Calculated properties

crystal  space group  case  functional  remark  result  experiment
Hf3Zr2MnGaSb2  Amm2  spins ferromagnetic  HSE03  -  atomic volume 22 Å^3/atom  -
Fe3N  P6322  spins up-down-up-down  DFT-PBEsol  -  highest spin magnetic moment among all atomic sites 1.506 Bohr magnetons; electronic DOS in a window of about ±0.4 eV centered on the Fermi energy 1.474 states/eV per atom  Fe3N (P6322): ordered moment = 2.2 μB (powder, for Fe, 4.2 K, time-of-flight neutron diffraction)
hexagonal Mg₂CoSn  P6₃/mmc  -  DFT-HSE06  -  electronic DOS in a window of about ±0.2 eV centered on the Fermi energy 0.336 states/eV per atom  -
Hf2NbSnS8  P2/m  -  rVV10  -  calculated band gap 0.0 eV  -
orthorhombic PbZrO₃  Amm2  uniaxial [001] strain of +0.75%  r²SCAN+SOC  -  atomic volume 15 Å^3/atom  unstrained PbZrO3 (Amm2): volume = 14.36 Å³/atom (diffraction)
trigonal GaAl₄BAs₆  P3m1  -  DFT-r2SCAN  -  cell parameter a 3.921 angstrom; c-axis lattice parameter 19.28 angstrom; density 4.127 g cm⁻³; average nearest-neighbor distance 2.357 angstrom  -
trigonal TiMoS₂Se₂  P3m1  +3% [112̄0] uniaxial strain, lateral dimensions fixed  r²SCAN+rVV10  -  electronic DOS in a window of about ±0.2 eV centered on the Fermi energy 0.273 states/eV per atom  -
tetragonal Sc₅Co₄Ge  P4/mmm  -  DFT-PBEsol  -  calculated band gap 0.0 eV  -
tetragonal Pb₄HgSeTe₄  I4mm  -  DFT-PBEsol  -  formation energy -0.3 eV per atom  -
monoclinic Mn₂Fe₅Ni₃  P2/m  -  DFT-PBEsol  doubtful  electronic DOS in a window of about ±0.2 eV centered on the Fermi energy 0.969 states/eV per atom; spin polarisation near the Fermi level -4.41 %; highest spin magnetic moment among all atomic sites 2.482 Bohr magnetons  -
3R-CuInO₂  -  +1.12% [0001]/[112̄0] shear strain  DFT-r2SCAN  doubtful  harmonic average of the effective mass of holes over crystal directions 3.217 m₀  -
monoclinic BeCdHg₄Zn₂Te₈  Cm  external pressure of 4 GPa  r²SCAN0  -  calculated band gap 1.8 eV  -